Benchmark for Li4Ge5O12 (P-1)

Volume: calculated: r²SCAN+rVV10 9.74 Å³/atom; DFT-r2SCAN 9.89 Å³/atom | expt.: 9.88 Å³/atom (diffraction)